Computed values

InP (space group P4_2/mnm) was studied in r2SCAN+D3(BJ)-ATM, where its cell volume per atom equals 26.8 Å³ per atom. When InP (F-43m) is measured, the volume is 25.27 Å³/atom (diffraction).

Cobalt-site scandium in B2 CoFe (space group Pm-3m) (12.5% Sc) was studied in r²SCAN, where its lattice parameter a equals 2.876 Å, its average nearest-neighbor distance at the 8-coordinate dopant site equals 2.563 Å and its ΔV_atom/V_atom equals 3.971 %.

A 2D sheet of CaCdI4 (space group C2/m) (2 layers) was studied in HSE06+D3, where its mean nearest-neighbor separation equals 3.040 Å, its thickness d from the bottommost to the topmost atom equals 10.62 Å and its mean interlayer distance equals 7.086 Å.

Within HISS, the (110) surface of ZrAu2Ga (space group Fm-3m) (9.3 Å film) is found to have a work function of 4.77 eV.

A 2D sheet of GeP (space group R3m) (1 layer) was studied in HSE12, where its valence band maximum below the vacuum level equals 6.44 eV.

Ca3Pd2Ga3Ge(10-10) (space group P-62m) (18.8 Å film) was studied in HSE06, where its work function equals 2.79 eV.

Within HSE06, ordered Ba0.5Sr0.5Al(110) (space group Cmcm) (8.8 Å film) is found to have a computed electronic band gap of 0.00 eV.

Within HSE06+D3(BJ), HfPt2SSe5 (space group P3m1) is found to have a computed HOMO-LUMO energy gap ΔE_HL of 0.035 eV.

Hf2Ti4SiGeO16 (space group Immm) was studied in PBEsol, where its computed electronic band gap equals 1.80 eV.

Within r²SCAN, nickel-site iron (site 2 of 6) in Ni6Au2Cu2In5 (space group P3m1) (1 in 18) is found to have a lattice parameter a of 4.216 Å, a lattice constant c of 15.74 Å, an average nearest-neighbor distance at the 11-coordinate dopant site of 2.620 Å and a ΔV_atom/V_atom of 0.552 %.

Within HSE12s, a sheet of Hf2TiS4Se2 (space group C2/m) (2 layers) is found to have a valence band maximum below the vacuum level of 6.39 eV.

AgCNTe (space group Pnnm) was studied in PBEsol, where its cell volume per atom equals 25.1 Å³ per atom.